PBE run on PtAu (space group No. 187), +2.25% biaxial strain in the (0001) plane (remark: without LO-TO splitting) finished: maximum zone-center phonon frequency (no LO-TO splitting) = 156 1/cm
MACE-MPA-0 (machine-learned potential) run on SnO, sheet (remark: without LO-TO splitting) finished: maximum zone-center phonon frequency (no LO-TO splitting) = 410 1/cm
PBEsol run on BaSrHfTiO6 (space group No. 216), at 5 GPa (remark: without LO-TO splitting) finished: maximum zone-center phonon frequency (no LO-TO splitting) = 849 1/cm
PBE+D3(BJ) run on ordered Ge0.5Sn0.5O (space group No. 99), at 2 GPa (remark: without LO-TO splitting) finished: maximum zone-center phonon frequency (no LO-TO splitting) = 482 1/cm
SevenNet-l3i5 (machine-learned potential) run on Cs2HgPBr6 (space group No. 123) (remark: without LO-TO splitting) finished: maximum zone-center phonon frequency (no LO-TO splitting) = 216 1/cm
CHGNet 0.3.0 (machine-learned potential) run on zirconium disilicide (ZrSi2) (space group No. 70) (remark: without LO-TO splitting) finished: maximum zone-center phonon frequency (no LO-TO splitting) = 297 1/cm
PBEsol run on delta-AuSn, -4.5% biaxial strain in the (11-20) plane, other dimensions held (remark: without LO-TO splitting) finished: maximum zone-center phonon frequency (no LO-TO splitting) = 218 1/cm
PBEsol run on Ni2ZnPb (space group No. 225) (remark: without LO-TO splitting) finished: maximum zone-center phonon frequency (no LO-TO splitting) = 175 1/cm
SevenNet-0 (machine-learned potential) run on niccolite (nickel arsenide) (remark: without LO-TO splitting) finished: maximum zone-center phonon frequency (no LO-TO splitting) = 199 1/cm
PET-OMat-S (machine-learned potential) run on Mg2Cd4S5Se (space group No. 156) (remark: without LO-TO splitting) finished: maximum zone-center phonon frequency (no LO-TO splitting) = 362 1/cm
PET-OMAD-S (machine-learned potential) run on YIn2AlN4 (space group No. 119) (remark: without LO-TO splitting) finished: maximum zone-center phonon frequency (no LO-TO splitting) = 569 1/cm
PBEsol run on TlGaPAs (space group No. 156) (remark: without LO-TO splitting) finished: maximum zone-center phonon frequency (no LO-TO splitting) = 292 1/cm
MEAM (force field) run on Mn2FeCo (space group No. 25) (remark: without LO-TO splitting) finished: maximum zone-center phonon frequency (no LO-TO splitting) = 272 1/cm
PET-OMAD-S+D3(BJ) (machine-learned potential) run on ordered In0.5Al0.5Sb (space group No. 156) (remark: without LO-TO splitting) finished: maximum zone-center phonon frequency (no LO-TO splitting) = 308 1/cm
PBEsol run on Ru5Pt (space group P-6m2) (remark: without LO-TO splitting) finished: maximum zone-center phonon frequency (no LO-TO splitting) = 272 1/cm
PBEsol run on YPaO4 (space group I41/amd), +4.5% biaxial strain in the (001) plane (remark: without LO-TO splitting) finished: maximum zone-center phonon frequency (no LO-TO splitting) = 626 1/cm
PET-OMat-S (machine-learned potential) run on rocksalt chromium nitride (remark: not the ground state; without LO-TO splitting) finished: maximum zone-center phonon frequency (no LO-TO splitting) = 188 1/cm [experimental value: CrN (Fm-3m): highest zone-centre phonon 403 cm⁻¹ (film, 300 K, far-infrared ellipsometry)]
SevenNet-0 (machine-learned potential) run on FeNi3Si2 (space group No. 164) (remark: without LO-TO splitting) finished: maximum zone-center phonon frequency (no LO-TO splitting) = 343 1/cm
optB88-vdW run on ordered TiSi0.5Ge0.5 (space group No. 187) (remark: without LO-TO splitting) finished: maximum zone-center phonon frequency (no LO-TO splitting) = 378 1/cm
PET-MAD-S 1.6 (machine-learned potential) run on MgNi (space group No. 221) (remark: without LO-TO splitting) finished: maximum zone-center phonon frequency (no LO-TO splitting) = 291 1/cm
PET-OMat-S (machine-learned potential) run on fluorite-type platinum dialuminide (space group No. 225) (remark: without LO-TO splitting) finished: maximum zone-center phonon frequency (no LO-TO splitting) = 269 1/cm
PBEsol+D3(BJ) run on CdZnAsI (space group P3m1) (remark: without LO-TO splitting) finished: maximum zone-center phonon frequency (no LO-TO splitting) = 263 1/cm
MACE-MPA-0 (machine-learned potential) run on Ba2ZrSnO6 (space group No. 123) (remark: without LO-TO splitting) finished: maximum zone-center phonon frequency (no LO-TO splitting) = 687 1/cm
LDA run on HfSiC2 (space group No. 160), +1.12% shear strain between [11-20] and [1-100] (remark: without LO-TO splitting) finished: maximum zone-center phonon frequency (no LO-TO splitting) = 791 1/cm